Computed values

Crystal & Symmetry & Method & Result & experiment \\
\hline
RbYScBr6 & P-31c & hybrid DFT (HSE06) & theoretical bandgap energy 1.45 eV & - \\
Cs₂SnGeBr₆ & Fm-3m & DFT (r2SCAN) & r2SCAN band gap without spin-orbit coupling 0.51 eV & Cs2SnGeBr6 (alloy, Pm-3m): band gap = 1.9 eV (diffuse reflectance) \\